DFT results

## ZrSnS2Se2, 2D slab
LDA results
DOS near EF (about ±0.2 eV): 0.171 states/eV per atom

## trigonal TiMoS2Se2 (P3m1, No. 156), under uniaxial strain of -1.5% in the [1-100] direction
PBE+D3(BJ) results
mean lateral strain ε_lat: 0.356 %

## hexagonal NbWS4 (P-6m2, No. 187)
optB86b-vdW results
DOS near EF (about ±0.2 eV): 0.431 states/eV per atom

## trigonal Ba2Bi2Se5 (P-3m1, No. 164)
rev-vdW-DF2 results
average electron effective mass: 0.23 m_e

## o-HfO2 (Pca2_1, No. 29)
r²SCAN results
bulk modulus K: 223 GPa
experiment: HfO2 (PbCl2 type, Pnma): bulk modulus 340 GPa

## orthorhombic AlB3As4 (Imm2, No. 44)
PBE+D3(BJ) results
mass per unit volume: 3.902 g/cc
average distance from each atom to its closest neighbor: 2.012 Å
unit-cell parameter a: 3.517 Å
cell parameter along the b axis: 13.87 Å
cell length c: 6.266 Å
d_avg (As site to first-shell neighbours): 2.014 Å

## GeSiO4 (Cmmm), at 6 GPa
PBE results
directionally averaged hole effective mass (harmonic mean): 1.285 m_e

## hexagonal YPbPI2 (P-6m2, No. 187)
PBE+D3(BJ) results
formation energy: -0.64 eV/atom

## tetragonal B4Sb2AsP (P-42m, No. 111)
PET-MAD-S 1.6 (machine-learned potential) results
remark: without LO-TO splitting
maximum zone-center phonon frequency (no LO-TO splitting): 738 cm-1

## rhombohedral BiSbSe2Te (R3m, No. 160)
LDA results
bulk modulus K: 47 GPa
experiment: BiSbSe2Te (alloy, R-3m): bulk modulus 46.5 GPa (high-pressure X-ray diffraction)

## WMoS4, 2D slab, in-plane uniaxial ε = +0.75%, ⊥ shortest lattice translation
PBE results
E_vac − E_VBM: 5.82 eV

## tetragonal MgZnO2 (P4/mmm, No. 123), (001) biaxial strain, ε∥ = +3%, ε⊥ = 0
PET-OMat-S+D3(BJ) (machine-learned potential) results
lowest optical phonon frequency at Γ (imaginary shown as negative): 158.0 cm-1

## trigonal Mo2S3Se (P3m1, No. 156), +3% strain along [1-100], no Poisson relaxation
PBE+D3(BJ) results
lowest optical phonon frequency at Γ (imaginary shown as negative): 30.88 cm-1

## tetragonal MgO (P4_2/mnm, No. 136)
PET-OMAD-S (machine-learned potential) results
mean atomic volume: 12.5 Å^3/atom
experiment: MgO (Fm-3m): volume 9.34 Å³/atom (296 K, diffraction)

## monoclinic Pb2MgMoO6 (C2/m, No. 12)
MACE-MPA-0 (machine-learned potential) results
bulk modulus K: 130 GPa

## TlPbBr3 (Pm-3m)
r²SCAN results
bulk modulus K: 23 GPa

## cubic ReO3 (Pm-3m, No. 221)
PBEsol results
Fermi velocity averaged over the Fermi surface: 8.620 10⁵ m/s

## orthorhombic TiNbAl4 (Amm2, No. 38)
PET-OMAD-S (machine-learned potential) results
G_VRH: 70.99 GPa
aggregate Young's modulus Y (VRH): 175.1 GPa

## tetragonal Fe2Co3Ni3 (P4mm, No. 99)
LDA results
magnetic moment per atom: 1.44 μB per atom

## cubic Ag2HgGe (F-43m, No. 216), keeping the Ag2HgSn lattice
revTPSS results
DOS near EF (about ±0.2 eV): 0.433 states/eV per atom
Fermi velocity averaged over the Fermi surface: 8.544 10⁵ m/s

## rhombohedral GdAg3Ga6Al (R-3c, No. 167)
PBE+U results
formation energy: -0.18 eV/atom

## hexagonal NaHgP (P6_3mc, No. 186)
PBEsol results
C44: 4.33 GPa
Hill-averaged Poisson ratio: 0.323

## Ti4AlC2Sb (P-6m2)
PET-MAD-S 1.6 (machine-learned potential) results
mean atomic volume: 14.4 Å^3/atom

## MgCdZnO3 (Cm), +1% biaxial strain in the (001) plane
r²SCAN results
longest Mg–X distance (X = first-shell neighbor): 2.028 Å
relative change in the (001) interplanar spacing: -1.205 %